Computed values

revPBE+D3 predicts that monoclinic CuF2 (P21/c) has a spin magnetic moment μ$_{S}$ on the copper atom of 0.64 μ_B. In the lab, it shows an ordered moment of 0.75 μB (for Cu, at 1.9 K, by neutron diffraction, on a powder).
HSEsol gives Rb$_{2}$CuCl$_{4}$ (Cmce, orthorhombic) a spin magnetic moment μ$_{S}$ on the copper atom of 0.64 μ_B.